{"formula": "Sc4SnSiS2", "sg": "I-4m2", "xc": "SevenNet-0 (machine-learned potential)", "minimum optical phonon frequency ω_min at the Γ point (imaginary modes negative) [cm⁻¹]": 11.84}
{"formula": "Co₂Pd₂Fe₃", "sg": "I4mm, tetragonal", "xc": "PET-OMat-S (machine-learned potential)", "remark": "doubtful: it relaxed to a cell whose proportions differ from the given one's by over 8%", "bulk modulus B [GPa]": 174}
{"formula": "SrCoCuGa₂", "sg": "P4/mmm, tetragonal", "xc": "TM", "volume per atom [Å^3/atom]": 19.0}
{"formula": "WC-type niobium nitride", "xc": "DFT-HSE06", "N(E) within ~0.2 eV of E_F [states/eV per atom]": 0.027}
{"formula": "ZnHf₄In₅", "sg": "P4/mmm, tetragonal", "xc": "MACE-MPA-0 (machine-learned potential)", "volume per atom [Å^3/atom]": 21.3}
{"formula": "tungsten disulfide", "case": "ultrathin sheet, in-plane strain: -0.5%, biaxial", "xc": "DFT-PBEsol", "valence band maximum below the vacuum level [eV]": 5.72}
{"formula": "double perovskite La₂NiPtO₆", "case": "non-spin-polarized", "xc": "DFT-PBEsol", "calculated band gap [eV]": 0.00}
{"formula": "Sc2IrCu", "sg": "Fm-3m", "xc": "HISS", "volume per atom [Å^3/atom]": 16.8}
{"formula": "LaMnAl6", "sg": "P4/mmm", "case": "spins alternating (001) planes", "xc": "r²SCAN+rVV10", "N(E) within ~0.4 eV of E_F [states/eV per atom]": 0.350, "largest on-site spin moment [Bohr magnetons]": 3.046}
{"formula": "Pb₄Se₅S", "sg": "C2/m, monoclinic", "xc": "DFT-r2SCAN", "remark": "doubtful: it relaxed to a cell whose proportions differ from the given one's by over 8%", "N(E) within ~0.2 eV of E_F [states/eV per atom]": 0.193}
{"formula": "BF₂", "sg": "P2₁/c, monoclinic", "xc": "r²SCAN+D3(BJ)", "volume per atom [Å^3/atom]": 12.4, "experiment": "volume 14.07 Å³/atom (diffraction)"}
{"formula": "Ba₂Ir₃O₈", "sg": "C2/m, monoclinic", "case": "(001)-plane biaxial strain: -1.2%", "xc": "DFT-r2SCAN", "calculated band gap [eV]": 0.00}
{"formula": "HfSnSSe₃", "sg": "Cm, monoclinic", "xc": "rev-vdW-DF2", "N(E) within ~0.2 eV of E_F [states/eV per atom]": 0.251}
{"formula": "Au2ZnGeSe4", "sg": "Pmn21", "xc": "DFT-r2SCAN", "hole effective mass m_h* harmonically averaged over directions [m_0]": 0.626}
{"formula": "La₃AuN₃", "sg": "P4/mmm, tetragonal", "xc": "MACE-MPA-0 (machine-learned potential)", "formation enthalpy [eV per atom]": -1.19}
{"formula": "ScMnPt2", "sg": "P4/mmm", "case": "-3.6% biaxial strain in the (001) plane", "xc": "DFT-PBEsol", "remark": "doubtful", "MCA energy (positive for easy-axis anisotropy) [meV per atom]": 0.556}
{"formula": "Sc₄PtCo₂Ga", "sg": "R3̄m, rhombohedral", "xc": "DFT (LDA)", "magnetization M [μ_B/atom]": 0.00}
{"formula": "ScYAl₂O₆", "sg": "P3̄m1, trigonal", "xc": "DFT-PBEsol", "volume per atom [Å^3/atom]": 11.0}
{"formula": "FeB-type manganese monoboride", "sg": "Pnma, orthorhombic", "case": "90-degree spiral spin configuration", "xc": "DFT (LDA)", "largest on-site spin moment [Bohr magnetons]": 1.130}
{"formula": "Ga₆AlAsSb₆", "sg": "Imm2, orthorhombic", "xc": "GAM", "volume per atom [Å^3/atom]": 30.4}
{"formula": "Fe6InSi", "sg": "R-3m", "case": "no spin", "xc": "DFT-PBEsol", "N(E) within ~0.2 eV of E_F [states/eV per atom]": 2.022, "energy difference E − E(FM start) [meV per Fe atom]": 255.1}
{"formula": "Zr₄N₄AtI₃", "sg": "Pmm2, orthorhombic", "xc": "r²SCAN+D3(BJ)", "mass per unit volume [g/cm3]": 5.700, "mean distance to the closest neighbouring atom [angstrom]": 2.426}
{"formula": "Ag₄AlGa", "sg": "Pmc2₁, orthorhombic", "xc": "DFT-PBEsol", "formation enthalpy [eV per atom]": -0.08}
{"formula": "RhCu₄Ag₄", "sg": "I4/mmm, tetragonal", "xc": "DFT-HSE06", "calculated band gap [eV]": 0.00}